First-principles data

Measurements on GaTe0.5Se0.5 (alloy, monoclinic, C2/m) find a band gap of 1.8 eV (nanostructure, photoluminescence). According to HSE06, Ga₂TeSe (P6̄m2) (pressure: 4 GPa) has a theoretical smallest direct gap of 1.138 eV.